First-principles data

crystal & space group & system & method & remark & result & experiment \\
\hline
KFeSe2 & C2/c & ε_biax = +1.5% in the (001) plane & GGA-PBE & not the ground state & longest distance from K to its first shell of neighbours 3.635 Å; strain normal to the (001) plane -0.594 % & - \\
GePbCSn & P-4m2 & -2.4% biaxial strain in the (001) plane & GGA-PBE & - & mean in-plane stress, positive in tension -1.969 GPa & - \\
Zr2PdNi & P4/mmm & - & PET-OMat-S (machine-learned potential) & - & elastic constant C11 112.2 GPa; elastic constant C12 133.0 GPa; elastic constant C13 131.5 GPa; elastic constant C33 167.8 GPa; elastic constant C44 26.61 GPa & - \\
CaSSe4 & Pmn21 & - & rev-vdW-DF2 & - & volume 33.2 Å³/atom & - \\
Co7Ni & Pmm2 & ε_biax = -1.5% in the (001) plane & r²SCAN & - & lattice constant a 3.941 Å; lattice constant b 4.874 Å; lattice constant c 4.345 Å; density 9.376 g/cm³; mean distance to the nearest neighbour 2.425 Å; shortest distance from Ni to its first shell of neighbours 2.424 Å & - \\
D022-TiGa3 & - & - & GGA-PBE & - & density of states within about 0.2 eV of the Fermi level 0.374 states/eV per atom; mean Fermi velocity 5.417 10⁵ m/s; Drude plasma energy (mean over directions) 4.534 eV; Drude plasma energy (in the basal plane) 4.699 eV; Drude plasma energy (along c) 4.184 eV; resistivity times mean free path, ρλ (mean over directions) 14.63 10⁻¹⁶ Ω m² & - \\
tungsten disulfide (WS2) & P63/mmc & +2% (0001) biaxial strain, out-of-plane dimension fixed & GW (G0W0@PBEsol) & - & calculated band gap 1.31 eV & WS2 (P63/mmc): band gap = 1.3 eV (single crystal, p-type) \\
Al4P3As & Amm2 & - & GGA-PBE & doubtful: it includes the strain energy of another functional's geometry & formation energy -0.59 eV/atom & - \\
β-tin nitride & - & - & PBE+D3 & - & calculated band gap 0.18 eV & Sn3N4 (Fd-3m): band gap = 1.6 eV (powder, soft X-ray absorption and emission spectroscopy) \\
Zn3MoN4 & P21 & - & WC & - & hole mass (harmonic mean over directions) 0.745 m_e; energy relative to the Pmn21 order 152.2 meV/atom & - \\
IrPt3Si4 & Pm & ε_biax = -2.4% in the (010) plane & LDA & - & density of states within about 0.2 eV of the Fermi level 0.220 states/eV per atom & - \\
TiSnS4 & P-3m1 & - & PBE+D3(BJ) & - & volume 20.4 Å³/atom & - \\
CaRuO3 & Cmcm & - & SevenNet-0 (machine-learned potential) & - & shear modulus (Hill average) 54.44 GPa; Young's modulus (Hill average) 144.9 GPa; Poisson's ratio (Hill average) 0.331; longitudinal speed of sound in a polycrystal 6.288 km/s; transverse speed of sound in a polycrystal 3.159 km/s; elastic Debye temperature 467.1 K & Debye temperature = 607 K (polycrystal, calorimetric, low-temperature heat capacity) \\
CdZnO2 & P3m1 & ε_biax = -2.25% in the (0001) plane & HSE06 & - & calculated smallest direct gap 1.407 eV & - \\
GaBP2 & P3m1 & +2% axial strain in the [0001] direction & SCAN & - & volume 16.1 Å³/atom & - \\
InGa3Te4 & P3m1 & ε_biax = +0.8% in the (0001) plane & PBE+D3(BJ) & - & volume 31.4 Å³/atom & - \\